{"compound": "HfTiTa2Ge2", "space_group": "No. 107", "method": "PBEsol", "computed band gap [eV]": 0.00}
{"compound": "InAl3P2As2", "space_group": "No. 160", "system": "external pressure of 4 GPa", "method": "HSE06", "computed band gap [eV]": 1.88}
{"compound": "AsN2F5", "space_group": "No. 71", "method": "LDA", "computed band gap [eV]": 4.31}
{"compound": "Zr2VIn3", "space_group": "No. 166", "system": "in the Zr2VAl3 lattice", "method": "HSE06", "computed band gap [eV]": 0.00}
{"compound": "Sc3Co2Ga", "space_group": "No. 123", "system": "uniaxial strain ∥ [001]: -1.2%", "method": "LDA", "computed band gap [eV]": 0.00}
{"compound": "SnGeSi", "space_group": "No. 2", "method": "HSE06", "computed band gap [eV]": 0.50}
{"compound": "NaAg4Cl5", "space_group": "No. 139", "method": "HISS+SOC", "computed band gap [eV]": 3.36}
{"compound": "LuInS2", "space_group": "No. 194", "method": "HSE06", "computed band gap [eV]": 1.21}
{"compound": "Mn9Co2Pt", "space_group": "No. 164", "method": "HSE06", "computed band gap [eV]": 0.00}
{"compound": "RbIn2TlSe4", "space_group": "No. 187", "method": "DSH+SOC", "computed band gap [eV]": 1.31}
{"compound": "Li4CuNI2", "space_group": "No. 71", "method": "HSE06", "computed band gap [eV]": 2.48}
{"compound": "Hf2SnTiO8", "space_group": "No. 35", "method": "DD-RSH-CAM", "computed band gap [eV]": 5.36}
{"compound": "rhombohedral C3S", "system": "uniaxial strain ∥ [0001]: -0.5%", "method": "LDA", "computed band gap [eV]": 3.17}
{"compound": "CuGaC4PN3", "space_group": "No. 160", "method": "r2SCAN", "computed band gap [eV]": 3.25}
{"compound": "rhodium orthovanadate", "space_group": "No. 109", "system": "in the RhTaO4 lattice", "method": "PBEsol", "computed band gap [eV]": 0.23}
{"compound": "CdSe", "space_group": "Fm-3m", "system": "at 2 GPa", "method": "HSE06", "remark": "doubtful", "computed band gap [eV]": 0.38, "experimental value": "CdSe (hexagonal, P63mc) at ambient pressure: band gap = 1.74 eV"}
{"compound": "ZrTi2SSe5", "space_group": "No. 8", "method": "HSE03", "computed band gap [eV]": 0.26}
{"compound": "In5B2AsSb6", "space_group": "R3m", "method": "HSE06", "computed band gap [eV]": 0.00}
{"compound": "Ta6Te3S", "space_group": "Amm2", "system": "-1% uniaxial strain along [010]", "method": "r2SCAN+D3(BJ)", "computed band gap [eV]": 0.00}
{"compound": "BaLa2TiO6", "space_group": "No. 12", "method": "B3PW91", "computed band gap [eV]": 4.78}
{"compound": "Cu2SnSiO6", "space_group": "No. 25", "method": "PBEsol+DMFT", "remark": "not the ground state", "computed band gap [eV]": 2.50}
{"compound": "LaPtAl4Ge2", "space_group": "No. 166", "method": "HSE12", "computed band gap [eV]": 0.00}
{"compound": "Ba3CoN2O", "space_group": "No. 123", "method": "HSE06", "remark": "doubtful", "computed band gap [eV]": 1.16}
{"compound": "YNbS4", "space_group": "C2/c", "method": "HSE06", "computed band gap [eV]": 0.96}
{"compound": "orthorhombic potassium niobium oxide", "system": "under biaxial strain of +2.4% in the (001) plane, other dimensions fixed", "method": "HSE06", "computed band gap [eV]": 3.49}
{"compound": "Hg6S2Se3Te", "space_group": "No. 156", "method": "HSE06", "computed band gap [eV]": 0.00}
{"compound": "Li2ScO2F", "space_group": "No. 164", "method": "r2SCAN", "computed band gap [eV]": 4.71}
{"compound": "BaFeO3", "space_group": "Pm-3m", "system": "-2.25% biaxial strain in the (001) plane", "method": "r2SCAN", "computed band gap [eV]": 0.00}
{"compound": "TiSiC2", "space_group": "No. 115", "system": "external pressure of 15 GPa", "method": "TPSSh", "computed band gap [eV]": 1.19}
{"compound": "TlGaSSe", "space_group": "No. 12", "method": "MS2", "computed band gap [eV]": 0.57}
{"compound": "dicalcium cuprate", "space_group": "No. 71", "method": "r2SCAN", "computed band gap [eV]": 0.00, "experimental value": "band gap = 1.7 eV (electron spectroscopy)"}
{"compound": "Lu3AlC2F4", "space_group": "No. 8", "system": "in the Lu3ScC2F4 lattice", "method": "LC-ωPBE", "computed band gap [eV]": 6.98}